Computed values

Experiment gives Zn (P63/mmc) a volume of 15.21 Å³/atom (diffraction). Within DFT-PBEsol, Zn (I-43d) is found to have a V/N of 15.1 Å³/atom.

Within MACE-MPA-0 (machine-learned potential), ZnSnPAs (I212121) (-3% biaxial strain in the (001) plane, other dimensions held) is found to have an E(ε) − E(0) of 21.70 meV atom⁻¹ and an average in-plane normal stress (+ tensile, − compressive) of -5.002 GPa.

HfNbTi2O8 (P422, #89) ((100) plane strained biaxially by -2.4%, remaining dimensions unchanged) was studied in DFT-PBEsol (remark: doubtful: the cells may differ in a second way, such as a distortion that only some of them made, so their differences needn't come from the stated change), where its mean nearest-neighbour distance equals 1.904 Å, its shortest Nb nearest-neighbour distance equals 2.038 Å and its longest Nb bond length in the first coordination shell equals 2.165 Å.

Within DFT-PBE, CoGe (Pm-3m) is found to have a density of states within about 0.2 eV of the Fermi energy of 0.678 states/eV per atom, a mean magnitude of the group velocity on the Fermi surface of 3.463 10⁵ m/s, a DOS spin polarization near E_F of -43.62 % and a max. atomic spin moment m_s of 0.786 μ_B.

Within MACE-MPA-0 (machine-learned potential), WSiC2 (R3m, #160) is found to have a ΔE_f of 0.19 eV atom⁻¹.

HfSnGe2O8 (Cmm2, #35) ((010) plane strained biaxially by +2.4%, remaining dimensions unchanged) was studied in SevenNet-l3i5 (machine-learned potential), where its E(ε) − E(0) equals 20.73 meV atom⁻¹ and its average in-plane normal stress (+ tensile, − compressive) equals 11.62 GPa.

Within DFT-PBE, Al3PAs2 (Imm2, #44) is found to have a hole effective mass (harmonic mean over directions) of 0.284 m0.

Ga2Al3As5 (C2, #5) was studied in HSE06@PBE, where its calculated E_g (direct) equals 2.180 eV.